First-principles data

We ran r²SCAN+U on GeMn2O6Tc [R3, No. 146] and found that its ρ is 5.73 g/cm³ and its energy relative to competing phases is 1 meV atom⁻¹.
We ran HSE06+D3 on Nb2O3I4 [C2] and found that its ΔHf is -1.47 eV atom⁻¹.
When O6OsScSr2 [I4/m, No. 87] is calculated with r2SCAN meta-GGA, the maximum local moment m_max is 1.22 Bohr magnetons, the saturation magnetization is 0.00 T and the energy of the lowest non-ferromagnetic order relative to the ferromagnetic state is -161 meV per magnetic atom. Experimentally, O6OsScSr2 (P21/c) has an ordered moment of 1.6 μB (powder, for Os, neutron diffraction).
When KO3V [C2/c, No. 15] is calculated with r²SCAN+U, the computed minimum vertical gap between the valence and conduction bands is 3.64 eV. Measurements on KO3V (Pbcm) find a band gap of 3.1 eV (powder, 295 K, diffuse reflectance).
We ran PBEsol, Reuss's bound at 300 K on CaO6Pt3 [Cmmm, No. 65] and found that its Reuss lower bound on the bulk modulus at T = 300 K from GGA-PBEsol is 194 GPa.
We ran r2SCAN meta-GGA on Fe4O5 [Cmcm] and found that its ρ is 5.75 g/cm³, its energy relative to competing phases is 95 meV atom⁻¹, its atomization energy per atom is 5.15 eV atom⁻¹ and its DOS at the Fermi level is 0.23 per eV per atom.
When BeCO3·H2O [Cc] is calculated with r2SCAN meta-GGA, the r2SCAN high-frequency relative permittivity is 2.30.
When F6RbTa [P63mc, No. 186] is calculated with DFT (PBE), the ΔHf is -3.25 eV atom⁻¹.
When Be2NbNi2 [I4/mmm, No. 139] is calculated with r2SCAN meta-GGA, the net magnetization is 0.00 μ_B/atom.
We ran r2SCAN meta-GGA on Cs2NaLaP2 [Ibam] and found that its net magnetization is 0.00 μ_B/atom.
We ran r2SCAN meta-GGA on Be2C2Si [P-4m2, No. 115] and found that its ΔHf is -0.19 eV atom⁻¹.
When rock-salt SrTe [Fm-3m] (start: r²SCAN) is calculated with GW (G₀W₀@r²SCAN), the computed band gap is 3.36 eV. In experiments on it, the smallest direct gap is 3.6 eV (optical spectroscopy).
When FeSi3U6 [Immm, No. 71] is calculated with the learned potential PET-OMATPES, at its own relaxed structure and not DFT's, the V0 (MLIP-relaxed structure) is 20.80 Å3/atom, the MLIP formation energy (MLIP-relaxed structures) is -0.042 eV atom⁻¹ and the MLIP energy above competing phases (MLIP-relaxed structures) is 267 meV atom⁻¹.
When F8Fe3 [C2/m, No. 12] is calculated with r²SCAN+U, the computed band gap is 0.43 eV.
We ran LDA against the same mixture on PdSnF8 [Imm2] (compare: mixture) and found that its formation energy with respect to competing phases (LDA) is 32 meV atom⁻¹.
We ran r²SCAN+U on F5LiMn [I-4, No. 82] and found that its computed band gap is 2.26 eV.
When N2RbTa [I-42d, No. 122] is calculated with DFT (PBE), the ρ is 6.05 g/cm³, the energy relative to competing phases is -195 meV atom⁻¹ and the atomization energy per atom is 5.77 eV atom⁻¹.
We ran r²SCAN+U on AsFeNiO5 [C2/m, No. 12] and found that its ΔHf is -1.49 eV atom⁻¹.
When As2Ca3 [P-3m1, No. 164] is calculated with r²SCAN+rVV10, the computed minimum vertical gap between the valence and conduction bands is 2.01 eV.
When Co2GaLi [Fm-3m, No. 225] is calculated with DFT (PBE), the shear modulus G is 58 GPa and the Young's modulus is 151 GPa.
We ran r2SCAN meta-GGA on N4Se2U3Zr [P-3m1, No. 164] and found that its V/N is 17.4 Å3/atom.
When SrPdPb [P-62m] is calculated with r2SCAN meta-GGA, the bulk modulus K is 57 GPa.
We ran r²SCAN+rVV10 on Br3STa [P-1, No. 2] and found that its V/N is 28.8 Å3/atom.
When Cl6Cs2HgPb [P21/c, No. 14] is calculated with r²SCAN+rVV10, the V/N is 32.0 Å3/atom.